Computed values

crystal & symmetry & case & theory & remark & result & measured \\
\hline
Al$_{2}$ZnS$_{4}$ & P-42m, #111 & - & DFT-HSE06 & - & calculated band gap 4.09 eV & Al2ZnS4 (Fd-3m): band gap 3.5 eV (single crystal, 300 K, optical absorption edge) \\
Nb$_{2}$N & P4$_{2}$/mnm, #136 & - & SG4 & - & density of states within about 0.2 eV of the Fermi level 0.674 states/eV per atom & - \\
PtSeSO$_{8}$ & Cm, #8 & - & evGW0@r2SCAN & - & calculated band gap 5.04 eV & - \\
half-Heusler NiScSb & - & - & DFT-HSE06 & - & calculated band gap 0.42 eV & band gap 0.38 eV (Arrhenius fit of resistivity) \\
wurtz-kesterite ZnCu$_{2}$SiS$_{4}$ & - & +2% [100] uniaxial strain & DFT (LDA) & - & calculated band gap 1.61 eV & unstrained ZnCu2SiS4 (wurtz-stannite, Pmn21): band gap 2.99 eV (indirect, E perpendicular to c, extrapolated to 0 K) \\
pyrochlore Ti$_{2}$Lu$_{2}$O$_{7}$ & Fd-3m, #227 & pressurized to 6 GPa & MACE-MPA-0 (machine-learned potential) & - & volume 11.2 Å³ per atom & - \\
CaZnSi & P63/mmc & - & DFT-r2SCAN & - & lowest optical phonon at the zone centre (negative if imaginary) 96.40 cm⁻¹ & - \\
MoTl$_{2}$O$_{2}$S$_{2}$ & C2/c, #15 & - & DFT-PBEsol & without LO-TO splitting & top optical phonon 850 cm⁻¹ & - \\
Ni$_{2}$Ge & P6$_{3}$/mmc, #194 & -1% (11-20) biaxial strain & PBEsol+DMFT & - & largest lasting moment of a d shell in the paramagnet 0.081 μB; largest instantaneous moment of a d shell 0.993 μB; mass enhancement of the quasiparticles 1.344 & - \\
Zn$_{3}$PbSe$_{2}$Te$_{2}$ & R3m, #160 & - & DFT-r2SCAN & without LO-TO splitting & top optical phonon 200 cm⁻¹ & - \\
zinc-blende CdS & - & +0.75% [111] uniaxial strain & AM05 & - & calculated band gap 1.04 eV & unstrained CdS (sphalerite, F-43m): band gap 2.4 eV \\
CrGaS3 & Cmc21 & - & optB88-vdW+U & - & net moment 0.60 μB per atom & - \\
InTa$_{3}$ & P4/mmm, #123 & +1.2% (100) biaxial strain & MS2 & - & density of states within about 0.2 eV of the Fermi level 0.547 states/eV per atom; mean Fermi velocity 3.681 10⁵ m/s; energy relative to the unstrained cell 3.784 meV/atom; mean in-plane stress, positive in tension 2.762 GPa & - \\
PtFeP & P4/nmm, #129 & - & LAK & - & density of states within about 0.2 eV of the Fermi level 0.652 states/eV per atom & - \\
ordered Sn$_{0.5}$Si$_{0.5}$O$_{2}$ & Cmmm, #65 & pressurized to 15 GPa & rigid-ion Morse (force field) & - & volume 9.6 Å³ per atom & - \\
Be$_{2}$MgN$_{2}$ & P-3m1, #164 & - & PET-OMAD-S (machine-learned potential) & - & elastic constant C44 161.2 GPa; Poisson's ratio (Hill average) 0.148; longitudinal speed of sound in a polycrystal 11.74 km/s; transverse speed of sound in a polycrystal 7.548 km/s; elastic Debye temperature 1256 K & - \\
Ni$_{5}$Ti & Cmmm, #65 & -2% [001] uniaxial strain & DFT-PBEsol & - & volume 10.9 Å³ per atom & - \\
Al$_{2}$InScN$_{4}$ & R3m, #160 & - & PET-OMat-S (machine-learned potential) & - & bulk modulus 208 GPa & - \\
Li2InGaS3Se & P1 & - & mTASK & - & mean electron mass 0.62 electron masses & - \\
Ga2AlAsSb2 & P3m1 & +2.25% uniaxial strain along [0001] & DFT-r2SCAN & - & lowest optical phonon at the zone centre (negative if imaginary) 48.72 cm⁻¹ & - \\
Ta2W2Ru & I4/mmm & - & vdW-DF2 & - & volume 17.4 Å³ per atom & - \\
ordered Cd$_{0.8}$Zn$_{0.2}$S & I-4m2, #119 & - & DFT-r2SCAN & - & mean electron mass 0.16 electron masses & - \\
Cd$_{4}$SSe$_{2}$Te & P-4m2, #115 & - & PET-OMAD-S (machine-learned potential) & without LO-TO splitting & top optical phonon 249 cm⁻¹ & - \\
CuYBC & P4/nmm, #129 & - & DFT-PBEsol & - & elastic constant C33 267.4 GPa; elastic constant C44 74.44 GPa; Poisson's ratio (Hill average) 0.255; longitudinal speed of sound in a polycrystal 6.686 km/s; transverse speed of sound in a polycrystal 3.836 km/s; elastic Debye temperature 550.3 K & - \\